| compound | space group | system | functional | remark | volume [Å³/atom] | experiment |
|---|---|---|---|---|---|---|
| Zn5S2SeTe2 | C2221 | - | PBE | - | 24.4 | - |
| Hg<sub>3</sub>Bi<sub>2</sub> | P-3m1 | - | PET-OMAD-S (machine-learned potential) | doubtful: it relaxed to a cell whose proportions differ from the given one's by over 8% | 28.8 | - |
| Sr2RuSnO6 | P4/mmm | at 8 GPa | MACE-MPA-0 (machine-learned potential) | not the ground state | 12.7 | - |
| Te<sub>2</sub>V<sub>2</sub>O<sub>9</sub> | Fdd2 | under biaxial strain of -1% in the (001) plane | PET-MAD-S 1.6 (machine-learned potential) | - | 13.1 | unstrained Te2V2O9 (Fdd2): volume = 13.21 Å³/atom (diffraction) |